Formula  Space group  Case  Theory  Remark  Bulk modulus [GPa]  experimental value
MnFe₂Pt₄Ni₅  Pmmm, no. 47  -  SevenNet-l3i5 (machine-learned potential)  -  202  -
β-Co  -  -  PBEsol  doubtful  237  bulk modulus = 182 GPa (300 K)
PbB₂SnO₆  R3̄, no. 148  -  SevenNet-0 (machine-learned potential)  -  100  -
Cu₂ScGaO₄  P3̄m1, no. 164  -  AM05  -  150  -
GaB₃Sb₄  Amm2, no. 38  -  PET-OMat-S (machine-learned potential)  -  75  -
FeOsBi₂I₂  P2/m, no. 10  -  SevenNet-0 (machine-learned potential)  -  40  -
GdAg3B  Pm-3m  -  MACE-MPA-0 (machine-learned potential)  -  76  -
K₂O  Fm3̄m, no. 225  -  PBEsol  -  31  -
rock-salt ZrN  Fm3̄m, no. 225  -  PBEsol  -  270  bulk modulus = 248 GPa
Hg₃SeTe₂  P3m1, no. 156  -  PET-OMAD-S (machine-learned potential)  -  43  -
ordered InP₀.₅As₀.₂₅Sb₀.₂₅  Amm2, no. 38  -  PBE  -  49  -
antiperovskite Sc₃AlN  -  in the unit cell of Sc₃InN  LDA  -  109  -
CSi₇  I4̄2m, no. 121  -  PBE  -  108  -
ordered Hg₀.₂₅Zn₀.₇₅Te  P3m1, no. 156  -  PBE  -  40  -
trigonal Te  P3₁21, no. 152  -  MACE-MPA-0 (machine-learned potential)  doubtful: it relaxed to a cell whose proportions differ from the given one's by over 8%  42  bulk modulus = 23.3 GPa (298 K)
PtAg₂Au₃  P4mm, no. 99  -  EAM (force field)  -  140  -
Pd6Si2Ge  P3  -  SevenNet-0 (machine-learned potential)  doubtful: it relaxed to a cell whose proportions differ from the given one's by over 8%  153  -
YScTa₂O₈  P2, no. 3  -  SevenNet-l3i5+D3(BJ) (machine-learned potential)  -  132  -
wurtzite InN  -  -  PBEsol  -  135  bulk modulus = 126 GPa (powder)
YN  Fm3̄m, no. 225  in the unit cell of ScN  PBE  -  402  -
altaite (PbTe)  -  -  MS2  -  44  bulk modulus = 38.9 GPa (6-coordinated)
Cu6GaBi  P-6m2  -  PET-OMat-S (machine-learned potential)  -  99  -
ordered GeSe₀.₇₅S₀.₂₅  Pm3̄m, no. 221  -  rSCAN  -  64  -
ZnCoTe₂  Pmmm, no. 47  -  MACE-MPA-0 (machine-learned potential)  -  60  -
Li₃Au₅  P3m1, no. 156  -  PET-OMat-S (machine-learned potential)  -  65  -
TiSiO₄  Cmmm, no. 65  -  PBEsol  -  257  -
TiTaCN  P4/mmm, no. 123  -  PBEsol  -  321  -
2H-SiC  P63mc  -  LDA  -  231  SiC (phase not stated): bulk modulus = 210 GPa (polycrystal, 298 K)
ScGaO₃  R32, no. 155  -  SevenNet-l3i5 (machine-learned potential)  -  181  -
CaLu₂CrO₆  R3̄, no. 148  -  MACE-MPA-0 (machine-learned potential)  -  115  -
ordered Si₀.₁₂₅Ge₀.₈₇₅  P4̄3m, no. 215  -  PBEsol  -  72  -
Fe7Co  Immm  -  MACE-MPA-0 (machine-learned potential)  -  217  -